Simulation summary

LDA predicts that MnCo (Pm-3m, cubic) has a volume of 10.7 Å3/atom.
r2SCAN+D3(BJ)-ATM predicts that YTaO4 (C2/m) has a volume of 15.2 Å3/atom. Experiment gives YTaO4 (P2/c) a volume of 12.22 Å³/atom (diffraction).